crystal, space group, functional, result, lab value
Ba2Cd3Al, P63/mmc, r2SCAN+rVV10, formation energy -0.32 eV per atom, -
olivine-type Mn2SiS4, Pnma, r²SCAN, atomic volume 19.7 Å^3/atom, volume = 20.00 Å³/atom (diffraction)
LiGeBO4, I-4, r2SCAN+rVV10, net magnetization 0.00 Bohr magnetons per atom, -
Ba4As2O, Cmce, r2SCANh, computed electronic band gap 1.55 eV, -
Ta6W4Al5, Cmmm, PBE, mass density 13.17 g/cm³; formation energy ΔE_cp relative to the most competing phases 38 meV/atom; crystal binding energy relative to isolated atoms 6.81 eV per atom; density of states at the Fermi energy 0.63 per eV per atom, -
Li11Ni2N5, Cm, r²SCAN, highest magnetic moment on any atom 1.13 Bohr magnetons; saturation magnetisation μ_0M_s 0.00 T; ferromagnetic stabilization energy relative to the lowest competing magnetic order -4 meV per magnetic atom, -
Tl2Sn2S3, C2/c, r²SCAN, formation energy -0.48 eV per atom, -
AlSb, Cmcm, PBE, mass density 5.13 g/cm³; formation energy ΔE_cp relative to the most competing phases 194 meV/atom; crystal binding energy relative to isolated atoms 3.04 eV per atom; density of states at the Fermi energy 0.40 per eV per atom, "AlSb (cubic, F-43m): density = 4.26 g/cm³ (298 K); AlSb (zincblende, F-43m): cohesive energy = 165 kcal/mol, or 3.58 eV per atom"
Nb2O2BrF5, P1, r2SCAN+rVV10, mass density 3.71 g/cm³; formation energy ΔE_cp relative to the most competing phases 42 meV/atom; crystal binding energy relative to isolated atoms 5.47 eV per atom, -
NaLiSi2, C2/c, LDA, formation energy -0.05 eV per atom, -
Fr2PdCl4, I4/mmm, HSEsol, net magnetization 0.00 Bohr magnetons per atom, -
BeSnF4, P4/n, r2SCAN+rVV10, atomic volume 12.7 Å^3/atom, -
NiVF7, P-1, r2SCAN+U, mass density 3.70 g/cm³, -
HfCrGe, P-62m, PBE, net magnetization 0.55 Bohr magnetons per atom, -
Cs2NaVO4, P21/m, r²SCAN, bulk modulus B_0 36 GPa, -
CsCoO(BO3), P1, r2SCAN+U, formation energy -1.72 eV per atom, -